Computed values

BaSrZrS₄ (P2₁/m, No. 11) / DSH / theoretical band gap 4.1 eV
HfZrAuAg (P4mm, No. 99) / HSE06 / theoretical band gap 0.0 eV
LiAsCO (Cmcm, No. 63) / HSE06+D3(BJ) / theoretical band gap 2.4 eV
TiZn₂Si (P4/mmm, No. 123), biaxially strained by -2% in the (001) plane / HSE06 / theoretical band gap 0.0 eV
W₂Al (I4/mmm, No. 139), using the V₂Al cell parameters / HSE06 / theoretical band gap 0.0 eV
Ge₃Pb₆C (R3m, No. 160) / PBEsol / theoretical band gap 0.0 eV
Ca₂CuO₃ (Immm, No. 71), -3% [100] uniaxial strain / MS2 / theoretical band gap 0.0 eV [experiment: unstrained Ca2CuO3 (Immm): band gap 1.7 eV (electron spectroscopy)]
CdSb₂ (I4₁22, No. 98), biaxially strained by -0.75% in the (110) plane / MS2 (remark: doubtful: the gap is so narrow that the bands may be crossed or inverted) / theoretical band gap 0.0 eV
In₂Al₅Sb₇ (R3m, No. 160) / HSE06 / theoretical band gap 1.4 eV
LiBaBi (P-6m2) / WC / theoretical band gap 0.3 eV
NbO (Pm-3m, No. 221), pressurized to 2.5 GPa / r²SCAN / theoretical band gap 0.0 eV [experiment: NbO (NaCl type, Pm-3m) at ambient pressure: band gap 0 eV (a metal, no gap)]
W₂PtIr (Amm2, No. 38), using the W₂PtAg cell parameters / LDA / theoretical band gap 0.0 eV